Computed values

An In-on-vanadium substitution in CaV2O6 in C2/m, no. 12 (on 1 of 6 sublattice sites) was studied in LC-ωPBE (remark: doubtful), where its theoretical largest energy gap near the Fermi level equals 7.898 eV.

TiBrI2 in Amm2, no. 38 was studied in HSE06+D3(BJ), where its theoretical largest energy gap near the Fermi level equals 1.547 eV and its theoretical gap between the highest occupied and lowest unoccupied levels equals 1.547 eV.

Within HSE06 hybrid DFT, an Y-on-Sc substitution (site 1 of 3) in Sc3In3AlN7 in R3m, no. 160 (on 1 of 9 sublattice sites) is found to have a theoretical largest energy gap near the Fermi level of 2.221 eV and a theoretical gap between the highest occupied and lowest unoccupied levels of 2.221 eV.

Within HSE06 hybrid DFT, a H-on-O substitution (site 1 of 9) in CaSiO3-walstromite (on 1 of 36 sublattice sites) (remark: doubtful: the moment doesn't fit the electron count, so bands are partly filled on this k-mesh) is found to have a theoretical largest energy gap near the Fermi level of 6.370 eV, a theoretical gap between the highest occupied and lowest unoccupied levels of 0.000 eV, a net spin magnetization integrated over the cell of 0.750 μ_B and a largest atomic spin magnetic moment of 0.051 μ_B.

Within SCAN+rVV10, a Fe-on-Sn substitution in Ca6SnO8 in Fm-3m, no. 225 (on 1 of 4 sublattice sites) is found to have a theoretical largest energy gap near the Fermi level of 2.167 eV and a theoretical gap between the highest occupied and lowest unoccupied levels of 0.000 eV.

Within BLYP, BeZnSe2 in P-4m2, no. 115 is found to have a theoretical largest energy gap near the Fermi level of 2.468 eV and a theoretical gap between the highest occupied and lowest unoccupied levels of 2.468 eV.

Within HSE06 hybrid DFT, an ultrathin sheet of Bi2O2ClBr (biaxial strain ε∥ = -2%) is found to have a theoretical largest energy gap near the Fermi level of 3.688 eV and a theoretical gap between the highest occupied and lowest unoccupied levels of 3.688 eV.

Within HISS, CaMnCl6 in C2, no. 5 is found to have a theoretical largest energy gap near the Fermi level of 2.297 eV, a theoretical gap between the highest occupied and lowest unoccupied levels of 2.297 eV and a largest atomic spin magnetic moment of 3.369 μ_B.

Within HSE06 hybrid DFT, a P-on-Cu substitution in delafossite CuGaO2 (14.3% P substitution) is found to have a theoretical largest energy gap near the Fermi level of 0.886 eV, a theoretical gap between the highest occupied and lowest unoccupied levels of 0.886 eV, a net spin magnetization integrated over the cell of 2 μ_B and a largest atomic spin magnetic moment of 0.475 μ_B. Experimentally, undoped CuGaO2 (R-3m) has a band gap of 2.55 eV (powder, optical absorption).

Within optB88-vdW, a neutral vacancy on the K sublattice (14-fold site) in K2LiBO3 in C2, no. 5 (supercell size: 28 atoms) is found to have a theoretical largest energy gap near the Fermi level of 3.914 eV and a theoretical gap between the highest occupied and lowest unoccupied levels of 0.000 eV.

A P-on-O substitution (site 2 of 3) in KInGe2O6 in C2/c, no. 15 (on 1 of 24 sublattice sites) was studied in GGA-PBEsol, where its theoretical largest energy gap near the Fermi level equals 0.773 eV and its theoretical gap between the highest occupied and lowest unoccupied levels equals 0.773 eV.

A Br-on-Cl substitution (2-fold site) in H4CdCN2OCl2 in P-1, no. 2 (on 1 of 8 sublattice sites) was studied in DD-RSH-CAM, where its theoretical largest energy gap near the Fermi level equals 7.276 eV and its theoretical gap between the highest occupied and lowest unoccupied levels equals 7.276 eV.

Pb7F12Br2 in P-6 was studied in HSE06 hybrid DFT, where its theoretical largest energy gap near the Fermi level equals 5.158 eV and its theoretical gap between the highest occupied and lowest unoccupied levels equals 5.158 eV.

Cd3HgZn3S7 in R3m, no. 160 was studied in B3LYP, where its theoretical largest energy gap near the Fermi level equals 1.946 eV and its theoretical gap between the highest occupied and lowest unoccupied levels equals 1.946 eV.

Within DD-r²SCANH, a Br-on-I substitution (2-fold site) in Cs2CaI4 in I4/mmm, no. 139 (on 1 of 20 sublattice sites) is found to have a theoretical largest energy gap near the Fermi level of 6.302 eV and a theoretical gap between the highest occupied and lowest unoccupied levels of 6.302 eV.

Within WC, a neutral vacancy on the N sublattice (next to 1 Ga and 3 In) in In4GaAlN6 in P3, no. 143 (supercell size: 36 atoms) is found to have a theoretical largest energy gap near the Fermi level of 1.260 eV and a theoretical gap between the highest occupied and lowest unoccupied levels of 0.000 eV.

A neutral vacancy on the O sublattice in LiGaO2 in I-42d, no. 122 (supercell size: 32 atoms) was studied in HSEsol, where its theoretical largest energy gap near the Fermi level equals 3.945 eV and its theoretical gap between the highest occupied and lowest unoccupied levels equals 3.945 eV. Experimentally, undoped LiGaO2 (orthorhombic, Pna21) has a band gap of 5.6 eV.

Within r2SCAN meta-GGA, Cd3HgZn2Se6 in Cm is found to have a theoretical largest energy gap near the Fermi level of 0.871 eV and a theoretical gap between the highest occupied and lowest unoccupied levels of 0.871 eV.

A Bi-on-Te substitution (6-fold site) in La2Te3MoO12 in Pnma, no. 62 (on 1 of 12 sublattice sites) was studied in r2SCAN meta-GGA, where its theoretical largest energy gap near the Fermi level equals 3.084 eV and its theoretical gap between the highest occupied and lowest unoccupied levels equals 0.666 eV.

Within HSE06 hybrid DFT, a Sr-on-K substitution (site 1 of 2) in K2PbZrSe4 in P2/m, no. 10 (on 1 of 8 sublattice sites) (remark: doubtful: the k-mesh, or the interpolation on it, may be too coarse) is found to have a theoretical largest energy gap near the Fermi level of 0.873 eV.

Within r²SCAN+rVV10, Ga4Al4Te3Se5 in P3m1, no. 156 is found to have a theoretical largest energy gap near the Fermi level of 0.903 eV and a theoretical gap between the highest occupied and lowest unoccupied levels of 0.903 eV.

Within DSH, a neutral Ne interstitial in In2STe2 in Fdd2, no. 43 (supercell size: 30 atoms) is found to have a theoretical largest energy gap near the Fermi level of 2.427 eV and a theoretical gap between the highest occupied and lowest unoccupied levels of 2.427 eV.

Within HSE06 hybrid DFT, In2Al4PSb5 in P1, no. 1 is found to have a theoretical largest energy gap near the Fermi level of 1.037 eV and a theoretical gap between the highest occupied and lowest unoccupied levels of 1.037 eV.

Within DD-PBE0, SiC2N4 in Pn-3m, no. 224 (remark: doubtful: the step to a band edge, which was taken from another method's bands, may not hold here) is found to have a theoretical largest energy gap near the Fermi level of 7.373 eV and a theoretical gap between the highest occupied and lowest unoccupied levels of 7.373 eV.

Ca3Mn6S2I16 in P1 (far pair) was studied in HSE06 hybrid DFT, where its theoretical largest energy gap near the Fermi level equals 1.999 eV, its net spin magnetization integrated over the cell equals 28 μ_B and its largest atomic spin magnetic moment equals 4.545 μ_B.

Within HSE06 hybrid DFT, full-Heusler Ba2AuSb is found to have a theoretical largest energy gap near the Fermi level of 0.993 eV and a theoretical gap between the highest occupied and lowest unoccupied levels of 0.993 eV.

Within r²SCANh, a neutral vacancy on the Zn sublattice (site 2 of 2) in MnZn2O3 in Cc, no. 9 (supercell size: 36 atoms) is found to have a theoretical largest energy gap near the Fermi level of 0.990 eV, a theoretical gap between the highest occupied and lowest unoccupied levels of 0.990 eV, a net spin magnetization integrated over the cell of 2 μ_B and a largest atomic spin magnetic moment of 4.202 μ_B.

Within r2SCAN meta-GGA, Ga4NP2As in P-4m2, no. 115 is found to have a theoretical largest energy gap near the Fermi level of 0.649 eV and a theoretical gap between the highest occupied and lowest unoccupied levels of 0.649 eV.

YNbO4 in P2/c, no. 13 was studied in WC, where its theoretical largest energy gap near the Fermi level equals 3.390 eV and its theoretical gap between the highest occupied and lowest unoccupied levels equals 3.390 eV. As measured, YNbO4 (monoclinic fergusonite, C2/c) has a band gap of 4.55 eV (powder, UV-vis diffuse reflectance).

Within vdW-DF3-opt2, Bi2Se3 in P-1, no. 2 is found to have a theoretical largest energy gap near the Fermi level of 0.980 eV and a theoretical gap between the highest occupied and lowest unoccupied levels of 0.980 eV. Experiment gives Bi2Se3 (layered, ambient-pressure phase, R-3m) a band gap of 0.16 eV (optical).

Within HSE06 hybrid DFT, MgPb4S4Se in Cm is found to have a theoretical largest energy gap near the Fermi level of 0.844 eV and a theoretical gap between the highest occupied and lowest unoccupied levels of 0.844 eV.

Within sX-LDA, a Pd-on-Sn substitution in Sr2SnO4 in P42/ncm, no. 138 (on 1 of 4 sublattice sites) is found to have a theoretical largest energy gap near the Fermi level of 2.556 eV and a theoretical gap between the highest occupied and lowest unoccupied levels of 2.556 eV. Measurements on undoped Sr2SnO4 (Cmce) find an optical gap of 4.6 eV (roughly, at an unstated temperature, by optical absorption).